Crystal	Symmetry	System	Method	Remark	Result	experiment
cubic ScAuK2Cl6	Fm-3m	-	r2SCAN	-	volumetric mass density 3.214 g/cm³; avg. NN distance rNN 2.736 Å; cell parameter a 10.33 Å; mean distance d_avg of the 6 nearest atoms from the Sc site 2.482 Å	-
beta-quartz GeO2	-	-	PBEsol	-	enthalpy of formation -1.53 eV atom⁻¹	GeO2 (phase not stated): formation enthalpy -580 kJ/mol, or -2.004 eV/atom (298 K)
monoclinic AlScIn2N4	Cm	+2% strain applied along the [100] axis	r2SCAN	-	longest center-to-vertex distance in the Sc coordination polyhedron 2.173 Å; mean transverse strain ε_trans -0.612 %	-
rhombohedral Sb2S3	R-3m	(0001) plane strained biaxially by -1.2%	r²SCAN+D3(BJ)	-	energy relative to the unstrained structure 2.628 meV per atom; ⟨σ∥⟩ (tension positive) -1.446 GPa	-
monoclinic WSi3O8	C2	-	PBEsol	-	cell parameter a 7.904 Å; b-axis lattice constant 6.240 Å; cell length c 7.983 Å; volumetric mass density 3.342 g/cm³; avg. NN distance rNN 1.644 Å; lattice angle β of the conventional cell 91.32 degrees	-
KIr4O8	I4/m	-1% biaxial strain in the (001) plane	PBE	-	cell volume per atom 12.4 A^3/atom	unstrained KIr4O8 (I4/m): volume 12.23 Å³/atom (110 K, diffraction)
tetragonal GeSi5N8	I-4	(100) in-plane biaxial strain of +4.5%, no out-of-plane cell relaxation	r2SCAN	-	lowest zone-center optical phonon frequency (negative if imaginary) 228.8 cm-1; relative permittivity εr (electronic contribution, averaged over directions) 4.759; n∞ (orientational average) 2.182	-
rhombohedral AlIn3As3Sb	R3m	-	PBEsol	-	cell volume per atom 28.4 A^3/atom	-
trigonal AuCu2Cl3	P-3m1	-	PBEsol	doubtful	near-Fermi-level density of states (DOS, window half-width ≈ 0.2 eV) 0.204 states/eV per atom	-
γ-TiAl	P4/mmm	-1% uniaxial strain along [100]	MACE-MPA-0 (machine-learned potential)	-	energy relative to the unstrained structure 0.862 meV per atom; uniaxial stress (tension positive) -1.724 GPa	-
orthorhombic ZnCdSiO4	Pmc21	-	CHGNet 0.3.0 (machine-learned potential)	-	lowest zone-center optical phonon frequency (negative if imaginary) 42.51 cm-1	-
monoclinic HfGeSi2O8	C2	-	SevenNet-l3i5+D3(BJ) (machine-learned potential)	-	Hill-averaged shear modulus GH 19.01 GPa; E_Hill 36.55 GPa; Poisson's ratio (Voigt–Reuss–Hill average) -0.039; longitudinal sound speed in the polycrystalline material 3.109 km/s; transverse wave speed cT in a polycrystalline solid 2.239 km/s; Debye characteristic temperature from elastic data 286.7 K	-
rhombohedral Ti2Zr3Pb5O15	R3m	(0001) plane strained biaxially by +1.2%	LDA	doubtful	direction-averaged hole mass mh (harmonic mean) 1.849 m₀	-
rhombohedral InScO3	R3c	-	PBEsol	-	static dielectric constant 16.5	-
alpha-Ta2C	P-3m1	-1.5% biaxial strain in the (0001) plane	LDA	doubtful: the k-mesh, or the interpolation on it, may be too coarse	near-Fermi-level density of states (DOS, window half-width ≈ 0.2 eV) 0.223 states/eV per atom; average electron speed at the Fermi level 3.909 10⁵ m/s	-
rhombohedral AlGaP2	R3m	(0001) plane strained biaxially by +3.6%	r²SCAN+D4	-	energy relative to the unstrained structure 31.76 meV per atom; ⟨σ∥⟩ (tension positive) 6.608 GPa	-
Mg6ZnSe7	R-3m	-	mBJ	-	computed minimum direct band gap 2.481 eV	-
monoclinic KH2PO3Te	Cm	-	HSE06@PBE	-	computed bandgap energy 4.08 eV	-
orthorhombic TaYBa2F12	C222	-1% strain applied along the [010] axis	PET-OMat-S (machine-learned potential)	-	energy relative to the unstrained structure 0.186 meV per atom; uniaxial stress (tension positive) -0.382 GPa	-
trigonal InPd2Ni2Au2Ge	P3m1	-	PBEsol	-	cell parameter a 2.900 Å; cell length c 33.51 Å; volumetric mass density 12.40 g/cm³; avg. NN distance rNN 2.582 Å; min. Pd–1NN distance 2.585 Å; longest center-to-vertex distance in the Pd coordination polyhedron 2.900 Å	-
trigonal GaInSSe	P3m1	-	LDA	-	computed minimum direct band gap 0.487 eV	-
Pt5HgP	P4/mmm	-	PBE	-	cell volume per atom 16.3 A^3/atom	-
Hf2ZrWN4	P3m1	at 5 GPa	PET-OMat-S (machine-learned potential)	-	cell volume per atom 11.5 A^3/atom	-
monoclinic SnGeBiSb3Te8	Pm	-	PET-OMat-S (machine-learned potential)	-	cell volume per atom 32.1 A^3/atom	-
tetragonal Li2ClF	P4/mmm	[100] axis strained by +3%, remaining dimensions unchanged	HSE06@PBE	-	computed bandgap energy 7.83 eV	-
hexagonal SnC	P63mc	-	PBE	-	volumetric mass density 6.602 g/cm³; avg. NN distance rNN 2.201 Å; cell parameter a 3.595 Å; cell length c 17.63 Å; mean distance d_avg of the 4 nearest atoms from the Sn site 2.202 Å	-
InLiO	P4/mmm	-	PET-MAD-S 1.6 (machine-learned potential)	without LO-TO splitting	highest optical phonon frequency at Γ 364 cm-1	-
rutile-type IrO2	-	-3% strain applied along the [110] axis	optB88-vdW	-	lowest zone-center optical phonon frequency (negative if imaginary) 141.8 cm-1	-
anatase HfO2	-	-	PBE	-	static dielectric constant 13.4	HfO2 (phase not stated): static permittivity 25 (298 K)
orthorhombic MoHfO5	Pmn21	+2.4% strain applied along the [010] axis	HSE06@PBE	-	computed minimum direct band gap 2.356 eV	-
LaVN2Br2	Pmm2	-	PBE+D3(BJ)	-	volumetric mass density 4.992 g/cm³; avg. NN distance rNN 2.294 Å; cell parameter a 3.574 Å; b-axis lattice constant 3.903 Å; cell length c 9.007 Å; mean distance d_avg of the 4 nearest atoms from the V site 1.977 Å	-
trigonal ZnCd7Se8	P3m1	-	LDA	-	conduction-band effective mass 0.04 m₀	-